Computed values

- Sr5Ca (010) (Pmmn, no. 59), 18.7 Å film: PBEsol specific surface energy 0.47 J m-2
- La2Rh4AlGe3 (P-4m2): r2SCAN+SOC mean density of states in a window of roughly ±0.4 eV centred on EF 0.602 states/eV per atom
- PdAuAl4 (P4/mmm), (101) surface, 3.4 Å film: TM (remark: doubtful) E_vac − EF 4.26 eV
- rock-salt CaTe (Fm-3m): PET-MAD-S 1.6 (machine-learned potential) bulk elastic modulus 40 GPa; vs measured: bulk modulus = 42 GPa (powder)
- IrBiS (100) (Pca21, no. 29), 9.2 Å film: HISS+SOC calculated band gap 0.60 eV
- Ca2YO3 (C2/m, no. 12): r²SCAN volume per atom 13.7 Å³ per atom
- Ba2Cu4GeSb3 (C222, no. 21), bismuth replacing antimony (4-fold site), 1 in 9: PBEsol substitution energy 0.42 eV
- Zr6FeAs2 (P31m, no. 157), silicon replacing arsenic, 1 in 6: mBEEF mean density of states in a window of roughly ±0.4 eV centred on EF 0.922 states/eV per atom
- Hg5S2Te3 (I-4m2), (100) surface, 8.9 Å film: LDA (remark: doubtful: the cells may differ in a second way, such as a distortion that only some of them made, so their differences needn't come from the stated change) ionization potential 5.26 eV
- Cs2AgCl7 (I4/mmm), (010) surface, 15.1 Å film: HSE06 calculated band gap 1.79 eV
- InAl3As4 (P-4m2), neutral In-on-As antisite (site 2 of 5), 32-atom cell, from the pure elements: r2SCAN+D3(BJ)-ATM (remark: doubtful: it includes the strain energy of another functional's geometry) ΔEf 2.80 eV
- InSbSe3 (P3m1, no. 156), two-dimensional crystal, 1 layer: N12-SX (remark: doubtful) ionization potential 5.38 eV